{"compound": "GaAs", "method": "PBEsol on HSE06 bands+SOC", "orientation-averaged electron mobility at 300 K [cm²/Vs]": 9045, "mean mobility of electrons parallel to the strained plane at T = 300 K [cm²/Vs]": 9045, "mobility of electrons along the normal to the strained plane at T = 300 K [cm²/Vs]": 9045, "hole mobility at 300 K averaged over x, y and z [cm²/Vs]": 404.6, "average hole drift mobility in the plane of strain at 300 K [cm²/Vs]": 404.6, "mobility of holes along the normal to the strained plane at T = 300 K [cm²/Vs]": 404.6, "expt.": "electron mobility 8600 cm²/(V s) (zincblende, 300 K), hole mobility 400 cm²/(V s) (bulk)"}
{"compound": "AlScN2", "space_group": "No. 123", "system": "uniaxial strain ∥ [110]: +1.2%", "method": "GGA-PBE", "average volume per atom [Å³ per atom]": 10.3}
{"compound": "InScYN3", "space_group": "No. 156", "method": "GGA-PBEsol", "average volume per atom [Å³ per atom]": 12.6}
{"compound": "α-Sn", "space_group": "No. 227", "system": "(001)-plane biaxial strain: +4.5%", "method": "GGA-PBEsol", "average volume per atom [Å³ per atom]": 36.1, "expt.": "unstrained Sn (Fd-3m): volume 34.19 Å³/atom (diffraction)"}
{"compound": "In2NSb", "space_group": "No. 160", "system": "with the lattice vectors of In2NAs", "method": "r²SCAN", "D(E) averaged from about 0.2 eV below to about 0.2 eV above EF [states/eV per atom]": 0.260, "directionally averaged bare plasma frequency [eV]": 3.191, "ab-plane unscreened plasma frequency [eV]": 3.629, "free-carrier plasma energy in the c direction [eV]": 2.051, "directionally averaged resistivity–mean free path product [10⁻¹⁶ Ω m²]": 30.25, "basal-plane resistivity scaling figure of merit (ρ0λ) [10⁻¹⁶ Ω m²]": 24.55}
{"compound": "β-GaN", "method": "PET-OMAD-S (machine-learned potential)", "bulk modulus [GPa]": 180, "expt.": "GaN (wurtzite, P63mc): bulk modulus 187 GPa (high-pressure X-ray diffraction)"}
{"compound": "AlCoCuTi", "space_group": "No. 99", "method": "GGA-PBEsol", "E_f [eV per atom]": -0.37}
{"compound": "ZnCdSeTe", "space_group": "No. 160", "method": "HSE", "calculated direct band gap [eV]": 0.839}
{"compound": "K4Br3Cl", "space_group": "No. 221", "method": "GGA-PBEsol", "bulk modulus [GPa]": 16}
{"compound": "B2 AlCo", "space_group": "No. 221", "system": "uniaxial strain ∥ [110]: +0.75%", "method": "GGA-PBEsol", "D(E) averaged from about 0.2 eV below to about 0.2 eV above EF [states/eV per atom]": 0.407, "directionally averaged bare plasma frequency [eV]": 4.029, "directionally averaged resistivity–mean free path product [10⁻¹⁶ Ω m²]": 17.09, "strain energy Es [meV per atom]": 0.649, "applied uniaxial stress (σ > 0 for tension) [GPa]": 2.411}
{"compound": "AlSc2", "space_group": "No. 194", "method": "r²SCAN", "E_f [eV per atom]": -0.40}
{"compound": "zinc-blende CdTe", "space_group": "F-43m", "system": "-1% biaxial strain in the (001) plane", "method": "LAK", "strain energy Es [meV per atom]": 1.054, "half-trace of the in-plane stress tensor (compression negative) [GPa]": -0.432}